Computed values

Task: estimate the PBEsol result for CaGa2S4 (space group I4/m).
Answer: min. optical phonon freq. at Γ (imag. as negative) -83.15 cm⁻¹

Task: estimate the HSE06+BSE result for lead metaborate (space group Cccm).
Answer: median energy of optical transitions 7.435 eV

Q: What does TASK give for LiCoCl3 (space group Cmc21) (↑↓↑↓ spin stacking of (001) planes)?
A: The net magnetic moment μ is 0.00 μB per atom.

Q: What does WC give for Nb2CoAl3 (space group R-3m)?
A: The electronic DOS in a window of about ±0.2 eV centered on the Fermi energy is 0.818 states/eV per atom.

Q: What does PBEsol+SOC give for CuCo5 (space group Cmmm) (+2.25% equibiaxial strain in (100))?
A: The electronic DOS in a window of about ±0.2 eV centered on the Fermi energy is 1.091 states/eV per atom, the largest local magnetic moment (spin contribution) is 1.724 μ_B and the maximum absolute local orbital moment is 0.089 μ_B.

Q: What does r2SCAN+D3(BJ) give for BiSb5S2Te7 (space group Cm)?
A: The enthalpy of formation is -0.17 eV per atom.

Q: What does r2SCAN+SOC give for La6InGe2 (space group P-62m) (on the lattice of La6InSn2)?
A: The electronic DOS in a window of about ±0.2 eV centered on the Fermi energy is 1.064 states/eV per atom.

Task: estimate the SCC-DFTB+LJ (tight binding) result for C50H60N4S2 (space group P-1) (at 2 GPa).
Answer: calculated Eg 0.79 eV

Q: What does r2SCAN+D3(BJ) give for orthorhombic silicon diselenide?
A: The min. optical phonon freq. at Γ (imag. as negative) is 51.66 cm⁻¹.

Task: estimate the HSE12s result for TaW6Co (space group P4/mmm).
Answer: cell volume per atom 15.7 Å^3/atom

Q: What does MS0 give for dicobalt phosphide (space group Fm-3m)?
A: The cell volume per atom is 11.0 Å^3/atom.
Measurements on Co2P (Pnma) find a volume of 10.92 Å³/atom (diffraction).

Q: What does LDA give for PtSbS (space group P213)?
A: The cell volume per atom is 19.2 Å^3/atom.

Task: estimate the HSE06 result for zirconium germanate (space group I41/a) (sheared by +6.75% between the [100] and [001] axes) (remark: doubtful).
Answer: mh* (harmonic average over directions) 1.185 mₑ

Q: What does rev-vdW-DF2 give for Ti5S4Se6 (space group Cm) (Cm atomic arrangement with 50% mixed pairs)?
A: The electronic DOS in a window of about ±0.4 eV centered on the Fermi energy is 0.337 states/eV per atom and the energy measured from that of the C2/m ordering with an unlike-pair fraction of 53% is 0.787 meV atom⁻¹.

Task: estimate the r2SCAN result for La8Pt2Se2TeS3 (space group C2/m) (-1.5% equibiaxial strain in (100)).
Answer: cell volume per atom 27.5 Å^3/atom

Task: estimate the PBEsol result for MgVSe2 (space group C2/m).
Answer: Debye temperature from elastic wave velocities 357.1 K

Q: What does TASK give for C8H8N2Se2 (space group C2/c) (at 3 GPa)?
A: The electron effective mass m* is 1.02 mₑ.

Task: estimate the LDA result for TiPtNi2Si4 (space group Pm) (remark: doubtful: it includes the strain energy of another functional's geometry).
Answer: enthalpy of formation -0.54 eV per atom

Task: estimate the MACE-MPA-0 (machine-learned potential) result for Fe9Ge (space group C2/m) (+0.8% uniaxial strain along [001]).
Answer: strain energy per atom 0.757 meV atom⁻¹ and uniaxial tensile stress (negative in compression) 2.519 GPa

Q: What does PBEsol give for trinickel aluminide (space group I4/mmm)?
A: The bulk modulus B0 is 202 GPa.
Measurements on Ni3Al (L1_2, Pm-3m) find a bulk modulus of 173.9 GPa.

Q: What does r2SCAN give for PtNi4 (space group Immm)?
A: The cell volume per atom is 11.7 Å^3/atom.

Q: What does HSE12s give for Co3Pt4Cu5 (space group P3m1) (remark: doubtful: the cell isn't fully relaxed)?
A: The net magnetic moment μ is 0.62 μB per atom.

Task: estimate the PBEsol result for UNiSb2 (space group P4/nmm) (remark: not the ground state).
Answer: lattice constant a 4.298 angstrom, length of lattice vector c 8.911 angstrom, calculated density 10.90 g/cm^3 and average nearest-neighbor distance 2.793 angstrom
Experiment gives UNiSb2 (P4/nmm) a = 4.322, c = 9.081 Å.

Task: estimate the HSE12s result for AlB2-type tantalum diboride.
Answer: calculated Eg 0.00 eV
Measurements on it find a band gap of 0 eV (metallic, no gap).